When CoFe (P-6m2) (-1.5% (0001) biaxial strain) is calculated with PBE (remark: without LO-TO splitting), the highest phonon wavenumber at q = 0 (without LO–TO splitting) is 302 cm-1. In the lab, Hf2Cu (I4/mmm) shows a = 3.17, c = 11.133 Å (MoSi2 type). When MoSi2-type Hf2Cu (I4/mmm) is calculated with PBEsol, the mass density is 12.92 g/cc, the average nearest-neighbor distance ⟨d$_{NN}$⟩ is 2.803 Å, the lattice parameter a is 3.134 Å, the unit-cell parameter c is 11.01 Å and the average distance from the Cu site to its 12 nearest neighbors is 2.914 Å. We ran PBEsol on CsLiPb2Cl6 (P4/mmm) and found that its electron band mass is 0.32 m₀. We ran PET-MAD-S 1.6 (machine-learned potential) on B2 NiZr and found that its bulk modulus is 121 GPa. In experiments on Na2O (Fm-3m), the volume is 14.25 Å³/atom (diffraction). We ran r2SCAN on antifluorite Na$_2$O and found that its average volume per atom is 14.0 Å³ per atom. We ran TPSS on In4Se3S (P3m1) and found that its directionally averaged hole effective mass (harmonic mean) is 0.174 m₀. We ran PET-OMAD-S (machine-learned potential) on Si7C4Ge3 (Cm) (+3% uniaxial strain along [001]) and found that its average volume per atom is 14.2 Å³ per atom. When alpha-Ta$_5$Si$_3$ (-2% (110) biaxial strain) is calculated with PBE, the strain along the (110) plane normal is 1.423 %.